Simulation summary

| Compound | Symmetry | System | Theory | Remark | Result | experimental value |
|---|---|---|---|---|---|---|
| monoclinic AlGaB₄N₆ | #6 | biaxially strained by -2% in the (001) plane | DFT-r2SCAN | - | volume 7 Å³ per atom | - |
| orthorhombic Mg₂Hg₃Te₅ | #44 | - | PW91 | - | orientationally averaged effective hole mass (harmonic average) 0.121 m_0 | - |
| tetragonal HfNbO₄ | #119 | - | SevenNet-l3i5 (machine-learned potential) | without LO-TO splitting | top zone-centre optical mode 528 cm-1 | - |
| tetragonal HfTiN₂ | #123 | fixed HfZrN₂ cell | DFT-r2SCAN | - | DOS near EF (about ±0.2 eV) 0.478 states/eV per atom; mean Fermi velocity ⟨vF⟩ 6.495 10⁵ m/s | - |
| trigonal Pb₆O | #163 | - | MACE-MPA-0 (machine-learned potential) | - | formation energy per atom -0.2 eV per atom | - |
| triclinic SnGeSi₂O₈ | #1 | uniaxial strain ∥ [001]: +1.6% | rigid-ion Morse (force field) | - | E(ε) − E(0) 1.951 meV per atom; uniaxial tensile stress (negative in compression) 2.198 GPa | - |
| CoPt | Pm-3m | - | WC | - | volume 13 Å³ per atom | CoPt (P4/mmm): volume = 13.34 Å³/atom (diffraction) |
| monoclinic GaAl₂B₂N₅ | #8 | uniaxial strain ∥ [001]: -1% | DFT-PBEsol | - | cell parameter a 14.99 Å; cell parameter along the b axis 2.882 Å; unit-cell parameter c 4.142 Å; volumetric mass density 4.157 g/cm^3; mean NN distance 1.685 Å; shortest N–neighbor distance in the first coordination shell 1.563 Å | - |
| trigonal In₃Al₃PAs₅ | #156 | - | PET-OMat-S (machine-learned potential) | without LO-TO splitting | top zone-centre optical mode 415 cm-1 | - |
| monoclinic TaMoO₄ | #14 | - | DFT-r2SCAN | - | DOS near EF (about ±0.4 eV) 0.127 states/eV per atom; spin polarization ratio near the Fermi energy 51.30 %; largest local magnetic moment (spin contribution) 2.419 Bohr magnetons | - |
| 4H-SiC | - | uniaxial ε_[0001] = -2.4%, ε⊥ = 0 | DFT-PBEsol | - | low-frequency dielectric constant 11 | unstrained SiC (4H, P63mc): static permittivity = 9.7 (300 K) |
| orthorhombic SnSrZr₂O₆ | #38 | - | vdW-DF2 | doubtful | average electron effective mass 0.76 m_0 | - |
| tetragonal Co₂GaAl | #123 | uniaxial strain ∥ [110]: +3% | WC | - | DOS near EF (about ±0.2 eV) 0.540 states/eV per atom; mean Fermi velocity ⟨vF⟩ 2.487 10⁵ m/s | - |
| orthorhombic Ta₃NbO₁₀ | #25 | biaxially strained by +2% in the (100) plane | PET-OMAD-S (machine-learned potential) | - | volume 13 Å³ per atom | - |
| tetragonal Ru₂Co₃Ni₃ | #115 | - | DFT-PBEsol | - | formation energy per atom 0.2 eV per atom | - |
| monoclinic Zr₃SiO₈ | #12 | - | DFT-PBE | - | average electron effective mass 0.71 m_0 | - |
| tetragonal Al₂O₂Se | #139 | - | SevenNet-0 (machine-learned potential) | doubtful: the cell is unstable against strain in DFT | single-crystal elastic constant C11 221.2 GPa; single-crystal elastic constant C12 106.9 GPa; single-crystal elastic constant C13 21.30 GPa; single-crystal elastic constant C33 221.3 GPa; single-crystal elastic constant C44 -40.77 GPa | - |
| hexagonal Rh₆AgNi | #187 | - | vdW-DF-C09 | - | net magnetic moment μ 0.4 μB per atom | - |
| hexagonal ScAgO₃ | #185 | - | DFT-PBE | - | volume 13 Å³ per atom | - |
| monoclinic MgV₂O₆ | #12 | - | LAK | - | calculated band gap 2.9 eV | - |
| trigonal RhCo₂Ag | #156 | - | DFT-PBEsol | - | DOS near EF (about ±0.2 eV) 0.784 states/eV per atom; mean Fermi velocity ⟨vF⟩ 3.755 10⁵ m/s; spin polarization ratio near the Fermi energy -24.08 %; largest local magnetic moment (spin contribution) 1.815 Bohr magnetons | - |
| cubic Ga₄C | #215 | - | DFT-PBEsol | - | DOS near EF (about ±0.2 eV) 0.338 states/eV per atom | - |
| cubic Eu₂NiMoO₆ | #225 | - | PBE+U | - | cell parameter a 7.950 Å | - |
| orthorhombic BaCaMg₂Zn₂ | #38 | biaxially strained by -1% in the (100) plane | DFT-PBE | - | cell parameter a 9.765 Å; cell parameter along the b axis 6.174 Å; unit-cell parameter c 10.43 Å; volumetric mass density 3.768 g/cm^3; mean NN distance 3.081 Å; shortest Mg–neighbor distance in the first coordination shell 2.878 Å | - |
| tetragonal NbP | #109 | - | optB88-vdW | - | VRH shear modulus G 100.8 GPa; VRH Young's modulus 255.7 GPa; single-crystal elastic constant C11 322.6 GPa; single-crystal elastic constant C12 135.9 GPa; single-crystal elastic constant C13 124.6 GPa; single-crystal elastic constant C33 251.3 GPa | C11 = 350 GPa (tetragonal non-centrosymmetric, single crystal, 77 K, ultrasound pulse-echo), C33 = 280 GPa (tetragonal, 1.8 K, ultrasound pulse-echo with density) |
| GaAl2As3 | Imm2 | +3% biaxial strain in the (001) plane | DFT-PBEsol | - | largest As–ligand distance in the first coordination shell 2.493 Å; strain perpendicular to the (001) plane -3.073 % | - |
| trigonal TaMoS₂Se₂ | #156 | - | PBE+D3(BJ) | - | DOS near EF (about ±0.2 eV) 0.430 states/eV per atom | - |
| beta-Ge₃N₄ | - | initialized in the P63 phase | DFT (LDA) | - | calculated smallest valence-to-conduction band gap at the same k-point 2.755 eV | - |
| WMoS₃Se | - | ultrathin sheet | DFT-PBE | - | mean 2D Young's modulus 125.3 N/m | - |
| trigonal NbV₃S₄Se₄ | #156 | fixed NbMo₃S₄Se₄ cell | PBE+D3(BJ) | - | mean NN distance 2.433 Å; mean distance between the vanadium site and the 6 closest atoms 2.442 Å | - |
| tetragonal WMoO₆ | #99 | - | PBEsol0 | - | calculated smallest valence-to-conduction band gap at the same k-point 1.859 eV | - |
| monoclinic Rb₂SrBaBr₆ | #14 | - | SevenNet-0 (machine-learned potential) | - | bulk elastic modulus 14 GPa | - |